Computed values

Compound; Symmetry; System; Method; Remark; Result; measured
Lu2O; P-3m1; -; BLYP; -; average volume per atom 19 Å³/atom; -
Fe3Zn; R-3m; FM state; GGA-PBEsol; -; enthalpy of formation 0.1 eV per atom; -
Zr4Pd5In; P4/mmm; -1% uniaxial strain along [110]; r2SCAN+D3(BJ); -; density of electronic states g(E) within roughly 0.2 eV on either side of the Fermi level 0.920 states/eV per atom; -
Cu3PS4; P-43m; -; GAM; without LO-TO splitting; ω_max(Γ) 482 1/cm; Cu3PS4 (Pmn21): highest zone-centre phonon 539 cm⁻¹ (298 K, A' mode, IR and Raman)
SnGeO4; I-4m2; -; SevenNet-l3i5+D3(BJ) (machine-learned potential); -; incompressibility 154 GPa; -
La2NBr2; P-3m1; -; SG4; -; density of electronic states g(E) within roughly 0.2 eV on either side of the Fermi level 0.380 states/eV per atom; -
Hf2N; P42/mnm; -; r2SCAN-L; -; enthalpy of formation -1.3 eV per atom; -
calcium ferrite-type CaAl2O4; Pnma; +3% biaxial strain in (001), no Poisson relaxation; HSE; -; theoretical min. direct gap 6.778 eV; -
Ga3Al3P4Sb2; P3m1; -; r2SCAN+rVV10; doubtful: the gap is so narrow that the bands may be inverted; electron effective mass 0.12 m_0; -
SrHfO3; P63mc; at 15 GPa; GGA-PBEsol; -; theoretical min. direct gap 2.213 eV; SrHfO3 (Pnma): band gap 6.1 eV (film, spectroscopic ellipsometry)
Cs2TiClBr5; I4mm; -; PET-OMat-S (machine-learned potential); -; average volume per atom 37 Å³/atom; -
In2BSbAs2; Imm2; -; OFR2; -; density of electronic states g(E) within roughly 0.2 eV on either side of the Fermi level 0.126 states/eV per atom; -
Rb3RhH6; Fm-3m; -; PBEsol+DMFT; -; "largest paramagnetic-state d-shell local moment at long times 0.051 μ_B; max. d-shell μ_inst 1.055 μ_B"; -
Mn2AlB2 MAB phase; Cmmm; -; MVS; -; "density of electronic states g(E) within roughly 0.2 eV on either side of the Fermi level 0.679 states/eV per atom; spin polarization ratio near the Fermi energy -30.66 %; maximum spin magnetic moment on a single atom 2.317 μ_B"; ordered moment 0.71 μB (for Mn, 1.6 K, neutron powder diffraction)
K2VBr6; Fm-3m; spins ferromagnetic; vdW-DF-cx; -; total magnetic moment per atom 0.1 Bohr magnetons per atom; -
TiCoIrAl; P4222; -; GGA-PBEsol; -; average volume per atom 13 Å³/atom; -